First-principles data

Pd2ZrSr in P4/mmm, #123 by HSE → bulk modulus B 75 GPa
AlMg2Zn3Y3La3 in Imm2, #44 by HSEsol → atomic volume 26 A^3/atom
WTa2B6 in R-3m, #166 by r2SCAN+rVV10 (remark: doubtful: the cell and its end members may not have kept one structure) → mixing energy relative to TaB2 and WB2 in the P6/mmm structure 4.676 meV atom⁻¹
GaSeCl in P21/m, #11 by LDA → lowest zone-center optical phonon frequency (negative if imaginary) 59.37 cm^-1
BiLiSr in P63/mmc, #194 by GGA-PBEsol → E_form -0.9 eV/atom
CdZr2Al in P4/mmm by BEEF-vdW → atomic volume 21 A^3/atom
MoW4Nb in P-1, #2 by HSE → theoretical E_g 0.0 eV
ordered SrNiSi0.5Ge2.5 in Amm2, #38 by MACE-MPA-0 (machine-learned potential) → bulk modulus B 75 GPa
L12 Cu3Ag in Pm-3m, #221 by PET-OMAD-S (machine-learned potential) → polycrystalline longitudinal sound velocity 4.637 km s⁻¹, polycrystalline transverse sound velocity 2.208 km s⁻¹, Debye temperature from elastic constants 317.0 K
ordered BaZn2Al0.5Ga0.5Ge in Amm2, #38 by HSE → atomic volume 22 A^3/atom
TiGeTe in P4/nmm, #129 by HSE → atomic volume 19 A^3/atom
TiIn in P21/m by MS2 (remark: doubtful) → mean Fermi speed 2.510 10⁵ m/s
ordered Ag3Ta0.5Nb0.5S4 in P-4m2, #115 by r²SCAN → directionally averaged hole effective mass (harmonic mean) 0.776 m_e
ZnBeTe2 in R3m, #160, (0001) in-plane biaxial strain of +3% by LDA → atomic volume 25 A^3/atom
Ge2MnSe4 in R-3m, at 2 GPa by PBEsol+DMFT → largest lasting magnetic moment of any d shell in the paramagnetic regime 3.846 μB, largest instantaneous d-shell moment m_inst 3.978 μB
HgKTlTe in F-43m, #216 by MS-B86bl → directionally averaged hole effective mass (harmonic mean) 1.124 m_e
AlAg2BTe2Se2 in C2, #5 by r²SCAN (remark: doubtful) → directionally averaged hole effective mass (harmonic mean) 0.711 m_e
rock-salt TaC in Fm-3m, +3% uniaxial strain along [111], other dimensions held by N12 → lowest zone-center optical phonon frequency (negative if imaginary) 555.6 cm^-1
Al2Ga3InSb6 in Pmm2, #25 by r²SCAN → lowest zone-center optical phonon frequency (negative if imaginary) 40.22 cm^-1, orientation-averaged phonon thermal conductivity at 300 K 18.61 W/(m K), mean phonon thermal conductivity κ_ph at 300 K, excluding phonon-isotope scattering 18.83 W/(m K)
Cd6S5Se in P31m, #157 by mBEEF (remark: doubtful: it includes the strain energy of another functional's geometry) → E_form -0.7 eV/atom
Ti4Ta4CrMo in P-1 by HSE → atomic volume 17 A^3/atom
Bi2Se3 in P21/m, #11 by GGA-PBEsol → atomic volume 31 A^3/atom; vs lab value: Bi2Se3 (R-3m): volume 28.38 Å³/atom (diffraction)
KRbH2I4 in I422 by BEEF-vdW → E_form -0.9 eV/atom
PtRu in P4/mmm, #123 by vdW-DF-cx (remark: without LO-TO splitting) → highest optical phonon frequency at Γ 213 cm^-1